First-principles data

formula; space group; case; method; remark; result; expt.
α-sodium metavanadate; C2/c, no. 15; -2% (001) biaxial strain; DFT (PBE); -; "strain energy per atom 2.553 meV per atom; average in-plane normal stress (+ tensile, − compressive) -1.169 GPa"; -
indium fluoride (InF₃); R3̄c, no. 167; -; DFT (r2SCAN); doubtful: two programs disagree under PBEsol; "mass per unit volume 4.884 g/cc; average distance from each atom to its closest neighbor 2.083 Å; unit-cell parameter c 14.71 Å; mean distance between the indium site and the 6 closest atoms 2.083 Å"; density 4.39 g/cm³ (hexagonal, 298 K), a = 5.41, c = 14.377 Å (diffraction)
hexagonal WSi2; P6222; -2.4% biaxial strain in the (0001) plane; hybrid DFT (HSE06); -; calculated electronic band gap 0.66 eV; WSi2 (hexagonal, P6222): band gap 0.4 eV (film, resistivity vs temperature)
2H-germanium; -; -; MACE-MPA-0 (machine-learned potential); -; volume per atom 23.6 Å^3/atom; Ge (Fd-3m): volume 22.64 Å³/atom (298 K, diffraction)